{"formula": "ZnBa2O2I2", "sg": "C2/m, No. 12", "case": "lattice parameters set to Sr2ZnO2I2 values", "xc": "r2SCAN meta-GGA", "calculated smallest direct gap [eV]": 4.298}
{"formula": "Ni8Pd3Co", "sg": "C2/m, No. 12", "xc": "HSE06 hybrid DFT", "formation energy [eV per atom]": -0.22}
{"formula": "Ir3Ge", "sg": "I4/mcm, No. 140", "xc": "PET-OMAD-S (machine-learned potential)", "volume [Å³ per atom]": 14.1}
{"formula": "H2HgNCl", "sg": "Pmma", "case": "+1% uniaxial strain along [010]", "xc": "rVV10", "lowest optical phonon at the zone centre (negative if imaginary) [cm⁻¹]": 41.95}
{"formula": "α-elemental boron", "sg": "R-3m, No. 166", "case": "(0001) plane strained biaxially by -2.4%", "experiment": "unstrained B (R-3m): volume 7.32 Å³/atom (diffraction)", "xc": "DFT-LDA", "volume [Å³ per atom]": 6.7}
{"formula": "Ga2Al2N3As", "sg": "P3m1", "xc": "r2SCAN meta-GGA", "remark": "without LO-TO splitting", "highest zone-center phonon [cm⁻¹]": 704}
{"formula": "CuAgHf", "sg": "I4mm, No. 107", "xc": "r2SCAN meta-GGA", "density of states within about 0.2 eV of the Fermi level [states/eV per atom]": 0.547, "mean Fermi velocity [10⁵ m/s]": 2.732, "Drude plasma energy (mean over directions) [eV]": 3.039, "Drude plasma energy (in the basal plane) [eV]": 3.302, "Drude plasma energy (along c) [eV]": 2.430, "resistivity times mean free path, ρλ (mean over directions) [10⁻¹⁶ Ω m²]": 19.80}
{"formula": "Y5Ge2O12", "sg": "C2/m, No. 12", "xc": "r2SCAN meta-GGA", "formation energy [eV per atom]": -3.16}
{"formula": "BaHfN2", "sg": "I-42d", "xc": "DFT (PBEsol)", "elastic constant C13 [GPa]": 75.08, "elastic constant C33 [GPa]": 80.25, "elastic constant C44 [GPa]": 38.63, "Poisson's ratio (Hill average)": 0.346, "longitudinal speed of sound in a polycrystal [km/s]": 4.118, "transverse speed of sound in a polycrystal [km/s]": 1.998}
{"formula": "Sc2O2Te", "sg": "P-3m1, No. 164", "xc": "AM05", "volume [Å³ per atom]": 15.6}
{"formula": "1T-titanium(IV) telluride", "xc": "optB86b-vdW", "density of states within about 0.2 eV of the Fermi level [states/eV per atom]": 0.500, "mean Fermi velocity [10⁵ m/s]": 4.128}
{"formula": "Ca2PtO4", "sg": "Pbam", "xc": "HSE06 hybrid DFT", "formation energy [eV per atom]": -2.04}